Task: estimate the PBE+D3(BJ) result for the (11-20) surface of rhombohedral BiAlO3 (R3c) (8.1 Å film).
Answer: theoretical smallest direct gap 2.857 eV

Task: estimate the HSE06@PBE result for the (001) surface of α-cristobalite SiO2 (P41212) (6.8 Å film).
Answer: theoretical smallest direct gap 5.657 eV
As measured, bulk SiO2 (P42/mnm) has an optical gap of 8.75 eV (single crystal, 290 K, optical absorption threshold).